VRuGa (P6₃/mmc)
functional: LDA
volume: 13.1 Å³ per atom

cubic ZrO₂ (Fm-3m)
functional: SevenNet-0 (machine-learned potential)
volume: 11.4 Å³ per atom
measured: volume = 10.99 Å³/atom (diffraction)

CuPN₂ (I-42d), -2.4% uniaxial strain parallel to [001]
functional: r2SCAN
volume: 9.5 Å³ per atom

Cr₇Ga₃ (C2/m)
functional: MACE-MPA-0 (machine-learned potential)
volume: 13.0 Å³ per atom

Mo₂Au (I4/mmm), P = 10 GPa
functional: PET-OMAD-S (machine-learned potential)
volume: 15.2 Å³ per atom

ilmenite-type LiNbO₃ (R-3), +0.75% uniaxial strain parallel to [1-100]
functional: PET-OMat-S (machine-learned potential)
volume: 11.7 Å³ per atom
measured: unstrained LiNbO3 (R-3): volume = 11.26 Å³/atom (diffraction)

C₁₀H₆Ga₂F₄N₄ (C2/m)
functional: rVV10
volume: 11.8 Å³ per atom

Ga₂AlP₃ (Cm)
functional: PET-OMat-S+D3(BJ) (machine-learned potential)
volume: 20.2 Å³ per atom

Sr₅CaCd₄ (P4/mmm), under biaxial strain of +1% in the (001) plane
functional: SevenNet-0 (machine-learned potential)
volume: 37.2 Å³ per atom

Li₂CuSbS₄ (Pc)
functional: r2SCAN
volume: 21.0 Å³ per atom

CrSn3 (I4/mmm)
functional: PET-OMat-S (machine-learned potential)
volume: 24.5 Å³ per atom

Y₆O₃N₂ (C2/m)
functional: SevenNet-l3i5 (machine-learned potential)
volume: 16.0 Å³ per atom